{"formula": "BiVO3", "sg": "P21/c", "xc": "r²SCAN+U shifted to the HSE06 gap", "principal refractive index at 589 nm (axis nearly normal to the ab plane)": 2.53, "refractive index at 589 nm for light polarized at 10° to a": 2.69, "real part of the refractive index for E ∥ b at 589 nm": 2.72}
{"formula": "Cr2Ra2FrF11", "sg": "#139", "xc": "r²SCAN+U shifted to the HSE06 gap", "ordinary-ray index of refraction at a wavelength of 589 nm": 1.53, "n (E ∥ c, λ = 589 nm)": 1.52}
{"formula": "PuAgBa2O6", "sg": "#12", "xc": "r²SCAN shifted to the HSE06 gap", "index of refraction at 589 nm for light polarized almost perpendicular to the ac-plane": 2.72, "refractive index at 589 nm for light polarized at 15° to a": 2.73, "refractive index at 21° from [001] at a wavelength of 589 nm": 2.74}
{"formula": "C11H16BrClNOPt", "sg": "#2", "xc": "r²SCAN+rVV10 shifted to the HSE06 gap", "refractive index at 589 nm for light polarized at 55° to b": 1.75, "refractive index at 18° from [001] at a wavelength of 589 nm": 1.86, "refractive index at 589 nm for light polarized at 33° to a": 1.92}
{"formula": "FeSrIO6", "sg": "#149", "xc": "r²SCAN shifted to the HSE06 gap", "ordinary-ray index of refraction at a wavelength of 589 nm": 1.92, "n (E ∥ c, λ = 589 nm)": 1.80}
{"formula": "Ca3O6As", "sg": "#36", "xc": "r²SCAN shifted to the HSE06 gap", "na(589 nm)": 1.75, "real part of the refractive index for E ∥ b at 589 nm": 1.73, "n (E ∥ c, λ = 589 nm)": 3.05}
{"formula": "CsSbF6 (cesium hexafluoroantimonate)", "sg": "#148", "xc": "r²SCAN shifted to the HSE06 gap", "ordinary-ray index of refraction at a wavelength of 589 nm": 1.44, "n (E ∥ c, λ = 589 nm)": 1.45, "observed": "refractive index = 1.4 (powder, at 589 nm, in the basal plane, grain immersion in white light), refractive index = 1.406 (powder, at 589 nm, along c, grain immersion in white light)"}
{"formula": "PuNaRbS3", "sg": "#11", "xc": "r²SCAN+rVV10 shifted to the HSE06 gap", "refractive index at 33° from [001] at a wavelength of 589 nm": 2.15, "refractive index at 589 nm for light polarized at 33° to a": 2.77, "real part of the refractive index for E ∥ b at 589 nm": 2.81}
{"formula": "HgCu2GeSe2S2", "sg": "#42", "xc": "r²SCAN shifted to the HSE06 gap", "na(589 nm)": 3.39, "real part of the refractive index for E ∥ b at 589 nm": 3.48, "n (E ∥ c, λ = 589 nm)": 3.62}
{"formula": "GaMnCuS4", "sg": "#91", "xc": "r²SCAN shifted to the HSE06 gap", "ordinary-ray index of refraction at a wavelength of 589 nm": 3.27, "n (E ∥ c, λ = 589 nm)": 3.18}
{"formula": "SnCuAc2O6", "sg": "#12", "xc": "r²SCAN shifted to the HSE06 gap", "refractive index at 589 nm for light polarized at 48° to a": 2.00, "refractive index at 589 nm for light polarized at 21° to b": 2.08, "refractive index at 26° from [001] at a wavelength of 589 nm": 2.09}
{"formula": "Cs3YB2O6", "sg": "#164", "xc": "r²SCAN shifted to the HSE06 gap", "ordinary-ray index of refraction at a wavelength of 589 nm": 1.77, "n (E ∥ c, λ = 589 nm)": 1.71}
{"formula": "IrIn6O12", "sg": "#148", "xc": "r²SCAN shifted to the HSE06 gap", "ordinary-ray index of refraction at a wavelength of 589 nm": 3.09, "n (E ∥ c, λ = 589 nm)": 2.74}
{"formula": "RbOH·H2O", "sg": "#14", "xc": "r²SCAN shifted to the HSE06 gap", "real part of the refractive index for E ∥ b at 589 nm": 1.51, "refractive index at 589 nm normal to the bc plane": 1.51, "n (E ∥ c, λ = 589 nm)": 1.54}
{"formula": "CeTl2Sb2S6", "sg": "#12", "xc": "r²SCAN+rVV10 shifted to the HSE06 gap", "principal refractive index at 589 nm (axis nearly normal to the ab plane)": 3.34, "refractive index at 589 nm for light polarized at 7° to a": 3.93, "real part of the refractive index for E ∥ b at 589 nm": 4.23}
{"formula": "BiI2Br", "sg": "C2/m", "xc": "r²SCAN shifted to the HSE06 gap + SOC", "refractive index at 39° from [001] at a wavelength of 589 nm": 2.96, "real part of the refractive index for E ∥ b at 589 nm": 3.18, "refractive index at 589 nm for light polarized at 19° to a": 3.67}
{"formula": "Fe2PdBr6Cl2", "sg": "P-3", "xc": "r²SCAN+U+rVV10 shifted to the HSE06 gap", "ordinary-ray index of refraction at a wavelength of 589 nm": 2.70, "n (E ∥ c, λ = 589 nm)": 2.54}
{"formula": "CsK2CoH6", "sg": "R-3", "xc": "r²SCAN shifted to the HSE06 gap", "ordinary-ray index of refraction at a wavelength of 589 nm": 1.80, "n (E ∥ c, λ = 589 nm)": 1.79}
{"formula": "K3NaFeCl6", "sg": "C2/c", "xc": "r²SCAN+U+rVV10 shifted to the HSE06 gap", "refractive index at 589 nm for light polarized at 19° to b": 1.67, "refractive index at 21° from [001] at a wavelength of 589 nm": 1.67, "refractive index at 589 nm for light polarized almost perpendicular to the bc plane": 1.68}
{"formula": "SnBeK2S4", "sg": "#82", "xc": "r²SCAN+rVV10 shifted to the HSE06 gap", "ordinary-ray index of refraction at a wavelength of 589 nm": 2.31, "n (E ∥ c, λ = 589 nm)": 2.17}
{"formula": "RbNdC2O6", "sg": "#15", "xc": "r²SCAN shifted to the HSE06 gap", "refractive index at 22° from [001] at a wavelength of 589 nm": 1.58, "real part of the refractive index for E ∥ b at 589 nm": 1.69, "refractive index at 589 nm for light polarized at 43° to a": 1.70}
{"formula": "ZnInGaO4 (indium gallium zinc oxide)", "sg": "#63", "xc": "r²SCAN shifted to the HSE06 gap", "na(589 nm)": 1.95, "real part of the refractive index for E ∥ b at 589 nm": 1.99, "n (E ∥ c, λ = 589 nm)": 1.98}
{"formula": "CaMnCl6", "sg": "C2", "xc": "r²SCAN+U+rVV10 shifted to the HSE06 gap", "refractive index at 589 nm for light polarized at 41° to a": 2.23, "real part of the refractive index for E ∥ b at 589 nm": 2.26, "refractive index at 20° from [001] at a wavelength of 589 nm": 2.27}
{"formula": "Ca2NF (calcium nitride fluoride)", "sg": "#166", "xc": "r²SCAN shifted to the HSE06 gap", "ordinary-ray index of refraction at a wavelength of 589 nm": 2.11, "n (E ∥ c, λ = 589 nm)": 2.10}
{"formula": "UPb3O6", "sg": "#62", "xc": "r²SCAN shifted to the HSE06 gap", "na(589 nm)": 2.38, "real part of the refractive index for E ∥ b at 589 nm": 2.29, "n (E ∥ c, λ = 589 nm)": 2.40}
{"formula": "MoTa2O6", "sg": "#136", "xc": "r²SCAN+U shifted to the HSE06 gap", "ordinary-ray index of refraction at a wavelength of 589 nm": 2.54, "n (E ∥ c, λ = 589 nm)": 3.65}
{"formula": "C12H11N2O8V", "sg": "#11", "xc": "r²SCAN+rVV10 shifted to the HSE06 gap", "real part of the refractive index for E ∥ b at 589 nm": 1.65, "refractive index at 34° from [001] at a wavelength of 589 nm": 1.95, "refractive index at 589 nm for light polarized at 39° to a": 1.99}
{"formula": "TiSc2O5", "sg": "#63", "xc": "r²SCAN shifted to the HSE06 gap", "na(589 nm)": 2.04, "real part of the refractive index for E ∥ b at 589 nm": 2.08, "n (E ∥ c, λ = 589 nm)": 2.08}
{"formula": "Bi2MoSbO8", "sg": "Cmmm", "xc": "r²SCAN+U shifted to the HSE06 gap", "na(589 nm)": 3.09, "real part of the refractive index for E ∥ b at 589 nm": 2.49, "n (E ∥ c, λ = 589 nm)": 2.74}
{"formula": "V3NaO6", "sg": "#2", "xc": "r²SCAN+U shifted to the HSE06 gap", "refractive index at 589 nm for light polarized at 38° to b": 2.78, "refractive index at 589 nm for light polarized at 14° to a": 2.47, "refractive index at 23° from [001] at a wavelength of 589 nm": 2.74}
{"formula": "C8H15NO6", "sg": "#4", "xc": "r²SCAN+rVV10 shifted to the HSE06 gap", "refractive index at 29° from [001] at a wavelength of 589 nm": 1.57, "real part of the refractive index for E ∥ b at 589 nm": 1.60, "refractive index at 589 nm for light polarized at 18° to a": 1.63}
{"formula": "AlBiS3", "sg": "#14", "xc": "r²SCAN shifted to the HSE06 gap + SOC", "index of refraction at 589 nm for light polarized perpendicular to the ab-plane": 2.93, "real part of the refractive index for E ∥ b at 589 nm": 3.17, "na(589 nm)": 3.40}